How well do first-principles methods describe C5H6AgN3O3 (P1)?

Volume
- calculated, r2SCAN+rVV10: 9.89 Å³/atom
- expt.: 10.51 Å³/atom (173 K, diffraction)